Calculated properties

[PET-OMAD-S (machine-learned potential)] MgScInAl (Pmmm): volume per atom = 19.8 Å3/atom
[PBEsol+DMFT] TaCo2 (Fd-3m), at 12 GPa: theoretical band gap = 0.00 eV
[rMS-RPBEl] cubic TiTa2Mo (Fm-3m): density of states within about 0.4 eV of the Fermi energy = 1.368 states/eV per atom
[vdW-DF2] ZrNb2ReS8 (P3m1), +6.75% shear strain between [1-100] and [11-20]: density of states within about 0.4 eV of the Fermi energy = 0.560 states/eV per atom
[DFT (PBEsol)] tetragonal Ta8Ru3Zn (P4/mmm): B0 = 236 GPa
[optPBE-vdW] orthorhombic MoCo3NiSi7 (Pmm2): heat of formation = -0.29 eV/atom
[rVV10] monoclinic Hf2TaTe6 (C2/m): density of states within about 0.2 eV of the Fermi energy = 0.474 states/eV per atom, shear modulus (VRH average) = 14.78 GPa, polycrystalline Young's modulus (Hill) = 38.01 GPa, Poisson's ratio (Hill) = 0.286
[DFT (PBEsol)] Nb4MoSi3 (I4/mcm): heat of formation = -0.69 eV/atom
[PET-OMat-S (machine-learned potential)] cubic Hf2Rh6C (Fm-3m): volume per atom = 14.3 Å3/atom
[DFT (r2SCAN)] orthorhombic Nb2O5 (Pmma), under biaxial strain of -2% in the (001) plane: unit cell dimension a = 7.218 Å, unit-cell parameter b = 3.761 Å, cell length c = 6.261 Å, density = 5.193 g/cm3, mean nearest-neighbour distance = 1.909 Å, shortest O–neighbor distance in the first coordination shell = 1.881 Å; vs measured: unstrained Nb2O5 (phase not stated): density 4.47 g/cm³ (given as specific gravity)
[DFT (r2SCAN)] tetragonal BaLi2GeS4 (P-42_1m): density of states within about 0.4 eV of the Fermi energy = 0.311 states/eV per atom, energy relative to the I-42m ordering = 419.4 meV per atom
[DFT (r2SCAN)] orthorhombic ordered Cd0.6Mg0.4Se0.8Te0.2 (Imm2): density = 4.760 g/cm3, mean nearest-neighbour distance = 2.628 Å, unit cell dimension a = 4.350 Å, unit-cell parameter b = 21.76 Å, cell length c = 6.113 Å, average Mg-site bond length (4 nearest neighbors) = 2.592 Å
[hybrid DFT (HSE06)] monoclinic ordered InGaS2.5Se0.5 (C2) (remark: doubtful: the cell isn't fully relaxed): heat of formation = -0.56 eV/atom
[DFT (r2SCAN)] orthorhombic AlBiTe (Pnma): unit cell dimension a = 16.79 Å, unit-cell parameter b = 4.228 Å, cell length c = 5.600 Å, density = 6.074 g/cm3, mean nearest-neighbour distance = 2.711 Å
[TASK] orthorhombic H4NiO2I2 (Pmna), 2.5 GPa: maximum local spin moment = 1.543 μ_B, median optical transition energy E_med = 8.467 eV
[DFT (LDA)] trigonal MnCo4Pd (P3m1): net magnetic moment μ = 0.91 μB per atom
[DFT (r2SCAN)] tetragonal Nb8Rh (I4/mmm): density of states within about 0.2 eV of the Fermi energy = 0.844 states/eV per atom
[DFT (r2SCAN)] cubic Cs2RuF6 (Fm-3m): volume per atom = 20.3 Å3/atom
[DFT (r2SCAN)] HfO (I41md): volume per atom = 11.9 Å3/atom
[hybrid DFT (HSE06)] Bi2O2Se (I4/mmm), +1.5% uniaxial strain along [100], other dimensions held: theoretical lowest direct bandgap = 1.969 eV, hole eff. mass (directional harmonic avg.) = 0.459 mₑ, energy relative to the unstrained structure = 2.148 meV per atom, uniaxial stress (+ tensile, − compressive) = 2.490 GPa; vs measured: unstrained Bi2O2Se (I4/mmm): hole mass 0.3 m_e (single crystal, transverse, ARPES)
[EAM (force field)] hexagonal ZrCo7 (P-6m2): C44 = 54.45 GPa, Poisson's ratio (Hill) = 0.358, speed of sound (longitudinal, polycrystalline) = 5.412 km/s, transverse acoustic velocity vT in polycrystalline form = 2.548 km/s, ΘD (elastic) = 370.9 K
[DFT (r2SCAN)] MnCo3Al2 (P-3m1), -1.5% uniaxial strain along [0001]: density of states within about 0.4 eV of the Fermi energy = 0.509 states/eV per atom, spin polarization near the Fermi level = 41.97 %, maximum local spin moment = 2.920 μ_B
[DFT (r2SCAN)] orthorhombic Nb3Ru (Cmcm), under biaxial strain of +1% in the (001) plane: unit cell dimension a = 6.518 Å, unit-cell parameter b = 9.174 Å, cell length c = 4.513 Å, density = 9.349 g/cm3, mean nearest-neighbour distance = 2.779 Å, shortest Nb–neighbor distance in the first coordination shell = 2.775 Å
[DFT (r2SCAN)] cubic MnSi (P2_13), lattice fixed to that of WSi: C44 = 46.12 GPa, maximum local spin moment = 2.906 μ_B, Poisson's ratio (Hill) = -0.083, speed of sound (longitudinal, polycrystalline) = 4.391 km/s, transverse acoustic velocity vT in polycrystalline form = 3.221 km/s, ΘD (elastic) = 425.2 K; vs measured: unstrained MnSi (B20, P213): ordered moment 0.4 μB (for Mn, approximate, low-temperature helical phase); unstrained MnSi (phase not stated): Debye temperature 660 K (from elastic constants, calculated from measured elastic constants)